orthorhombic FePt₅(131) (space group Cmmm, #65) by r2SCAN meta-GGA => surface energy 1.76 J/m^2
alpha-copper gallium oxide by HSE06 hybrid DFT => lattice thermal conductivity along the a axis at 300 K from the Boltzmann transport equation with HSE06 24.24 W/m·K, BTE-calculated LTC along the b axis at 300 K using HSE06 24.24 W/m·K, BTE-predicted c-direction phonon thermal conductivity κph at 300 K in HSE06 44.75 W/m·K, phonon MFP at 50% of cumulative κL at 300 K from the HSE06 Boltzmann transport equation 149.5 nm, orientation-averaged phonon thermal conductivity at 300 K excluding phonon-isotope scattering (BTE with the HSE06 hybrid functional) 31.60 W/m·K, HSE06-BTE ratio of four-phonon to total scattering for heat-conducting modes at T = 300 K 8.6 %
α-strontium pyrovanadate (space group P1̄, #2) by HSE06 hybrid DFT => calculated min. direct gap 5.09 eV; vs observed: band gap = 2.97 eV (powder, UV-visible absorption edge)
orthorhombic HoGeSi (space group Cmcm, #63) by r2SCAN meta-GGA => Ep,mid/Ep,max of the three principal plasma energies 0.90, solar absorptivity of a planar surface 40 %, daylight transmittance at a film thickness of 10 nm 31 %, localised surface plasmon Q factor (−ε1/ε2) for 633 nm light 0.21, 633 nm reflectivity 53 %, ΔR between polarizations at 633 nm 17 points
tetragonal TlInTe2 (space group I4/mcm) by PBEsol, with HSE06's band energies => ρ_acoustic/ρ_total for holes, to the nearest 5% 5 %, momentum scattering time of holes 19 fs, hole mobility parallel to the c axis of a uniaxial crystal 35 cm²/(V s), hole mobility along the highest-mobility axis (full matrix elements) 110 cm²/(V s), magnitude of the Seebeck coefficient at a hole concentration of 10¹⁸ cm⁻³ in that model 420 μV/K, m*_DOS,h (HSE06 bands) 0.51 mₑ
tetragonal LaRh₃P (space group P4mm, #99), spin-orbit: if heavy by anisotropic Eliashberg theory in r2SCAN => superconducting transition temperature from anisotropic Eliashberg theory in r2SCAN, including any correction for spin-orbit coupling 0.4 K
tetragonal RuAgSn₄ (space group I422, #97) by r2SCAN+rVV10 => calculated density 9.17 g/cm3, energy relative to the most stable decomposition products 121 meV per atom, crystal binding energy relative to isolated atoms 3.95 eV/atom, total density of states (TDOS) at EF 0.32 per eV per atom
orthorhombic HgNb₂O₆ (space group Pbcn, #60) by HSE06 hybrid DFT => calculated min. direct gap 2.96 eV, calculated fundamental gap including spin–orbit effects 2.93 eV, calculated density 7.10 g/cm3, energy relative to the most stable decomposition products 56 meV per atom
orthorhombic NaHf₄N₅ (space group Immm, #71) by phonons alone in PBEsol, at 300 K => electron mean free path at 300 K 5.4 nm
tetragonal KInSe₂ (space group I4̄2d, #122) by r2SCAN with independent particles and HSE06's gap => polarization anisotropy of the absorption onset 0.83 eV, ion-clamped dielectric constant within the independent-particle approximation (IPA) 5.11, photovoltaic efficiency limit for an absorber thickness of 500 nm 13.3 %, absorption coefficient at 589 nm 0.00 per μm
triclinic iron pyroborate (space group P1̄, #2) by r2SCAN+U => phonon mean free path at 50% cumulative lattice thermal conductivity at 300 K (BTE, r2SCAN+U) 22.4 nm, Γ_4ph/Γ_total of heat-carrying phonons at 300 K (r2SCAN+U, BTE) 11.5 %
tetragonal NdScGe (space group I4/mmm, #139) by r2SCAN meta-GGA (remark: 4f moments left out) => net magnetization 0.33 μB/atom
monoclinic MnPt₂Se₆(001) (space group C2/m, #12) by r2SCAN meta-GGA => surface energy 0.18 J/m^2
rhombohedral nickel carbide(112̄3) (space group R3̄c, #167), without spin polarization by r2SCAN meta-GGA => electron work function 5.09 eV
orthorhombic BaP₄Te₂ (space group Pnma, #62) by Boltzmann equation in r2SCAN+rVV10 => fractional contribution of intermode tunnelling to κph at T = 300 K from the phonon Boltzmann equation in r2SCAN 6.73 %, κL,max/κL,min at 300 K (r2SCAN, BTE) 5.31, smallest eigenvalue of the κL tensor at 300 K (r2SCAN-BTE) 0.92 W/m·K, mean relative phonon linewidth at 300 K (BTE, r2SCAN) 0.96 %, lattice thermal conductivity (κxx + κyy + κzz)/3 at 300 K (r2SCAN, BTE) 2.24 W/m·K
orthorhombic chromium(II) orthosilicate (space group Fddd, #70), temperature: 600 by HSE06 hybrid DFT => HSE06-BTE ratio of four-phonon to total scattering for heat-conducting modes at T = 600 K 17.9 %, phonon MFP at 50% of cumulative κL at 600 K from the HSE06 Boltzmann transport equation 17.3 nm